Simulation summary

formula & symmetry & system & experiment & method & remark & atomic volume [Å³/atom] \\
\hline
orthorhombic Ge$_2$CSe$_6$ & C222, No. 21 & at 4.5 gigapascals & - & DFT (LDA) & - & 27 \\
CsCl-type AlIr & - & - & - & DFT-PBE & - & 14 \\
monoclinic VZrSi$_4$ & P2/c, No. 13 & - & - & DFT-PBEsol & - & 14 \\
H2HfWO6 & R-3 & - & - & PET-MAD-S 1.6 (machine-learned potential) & - & 9 \\
B2 AuMg & - & - & volume 17.48 Å³/atom (diffraction) & r2SCAN+D4 & - & 17 \\
MgAs2O5 & Cmcm & - & - & DFT-PBEsol & - & 12 \\
rhombohedral AlHfC$_2$ & R-3m, No. 166 & - & - & MACE-MPA-0 (machine-learned potential) & - & 11 \\
SnGe & R3m & -0.8% biaxial strain in the (0001) plane & - & PBE+D3 & - & 30 \\
orthorhombic Zn$_5$Pt$_5$Li$_2$ & Cmm2, No. 35 & (001)-plane biaxial strain: -1.5% & - & DFT-PBEsol & - & 16 \\
monoclinic SnSi$_2$O$_6$ & C2, No. 5 & - & - & MACE-MPA-0+D3(BJ) (machine-learned potential) & - & 14 \\
Ga5ScN6 & Cm & - & - & PET-OMat-S (machine-learned potential) & - & 12 \\
Ta3Sb2 & R-3m & - & - & DFT-PBE & - & 21 \\
rhombohedral HfTi$_4$CN$_4$ & R3m, No. 160 & (0001)-plane biaxial strain: -1.5% & - & DFT-PBEsol & - & 10 \\
B1 MgS & - & (001)-plane biaxial strain: -2% & unstrained MgS (Fm-3m): volume 17.61 Å³/atom (diffraction) & PET-OMAD-S (machine-learned potential) & - & 17 \\
trigonal ordered CdS$_{0.75}$Se$_{0.25}$ & P3m1, No. 156 & - & - & PET-OMat-S (machine-learned potential) & - & 27 \\
trigonal C$_5$Si & P3m1, No. 156 & (0001)-plane biaxial strain: -1.5% & - & DFT (r2SCAN) & - & 7 \\
2H-WSe$_2$ & - & (0001)-plane biaxial strain: +1.6% & unstrained WSe2 (P63/mmc): volume 20.26 Å³/atom (diffraction) & PBE+D3(BJ) & - & 20 \\
hexagonal Al$_9$Co$_2$Eu & P6/mmm, No. 191 & at 5 gigapascals & Al9Co2Eu (P6/mmm) at ambient pressure: volume 17.40 Å³/atom (293 K, diffraction) & DFT-PBE & - & 16 \\
trigonal Cu$_2$Au & P-3m1, No. 164 & -1% strain applied along the [0001] axis & - & revPBE & - & 15 \\
monoclinic ZnMg$_6$O$_7$ & C2/m, No. 12 & (100)-plane biaxial strain: -0.5% & - & SevenNet-l3i5 (machine-learned potential) & - & 10 \\
rhombohedral ordered Sc$_{0.4}$In$_{0.2}$Al$_{0.4}$N & R-3m, No. 166 & - & - & PET-OMat-S+D3(BJ) (machine-learned potential) & - & 10 \\
cubic ordered InP$_{0.25}$As$_{0.75}$ & P-43m, No. 215 & - & - & PET-OMat-S (machine-learned potential) & - & 29 \\
monoclinic ordered Hf$_{0.5}$Zr$_{0.5}$O$_2$ & Pc, No. 7 & - & - & DFT-PBE & - & 12 \\
rhombohedral ordered Sn$_{0.5}$Ge$_{0.125}$Si$_{0.375}$ & R3m, No. 160 & - & - & DFT-PBEsol & - & 27 \\
tetragonal GaMn$_3$N & P4/mmm, No. 123 & (001)-plane biaxial strain: +1.5% & unstrained GaMn3N (Pm-3m): volume 11.85 Å³/atom (diffraction) & DFT-PBEsol & not the ground state & 11 \\
hexagonal MnBe$_2$ & P6$_3$/mmc, No. 194 & (0001)-plane biaxial strain: +1.6% & - & DFT-PBEsol & - & 8 \\
C & R-3m & started as R-3m (form 2) & C (Fd-3m): volume 5.67 Å³/atom (283 K, diffraction) & GFN1-xTB (tight binding) & - & 9 \\
tetragonal CrVNd$_2$O$_6$ & P4/mmm, No. 123 & - & - & DFT-PBE & - & 12 \\
FeB-type NiY & - & (001)-plane biaxial strain: +1.6% & unstrained NiY (Pnma): volume 20.34 Å³/atom (diffraction) & MACE-MPA-0 (machine-learned potential) & - & 21 \\
trigonal TaZrHfO$_6$ & P3m1, No. 156 & - & - & DFT-PBE & - & 11 \\
orthorhombic ordered Cd$_{0.4}$Hg$_{0.6}$Se$_{0.4}$Te$_{0.6}$ & Imm2, No. 44 & (001)-plane biaxial strain: +1.5% & - & DFT-PBE & - & 35 \\
orthorhombic Ti$_3$WSi$_4$ & Pmm2, No. 25 & -1% strain applied along the [001] axis & - & DFT-PBEsol & - & 14 \\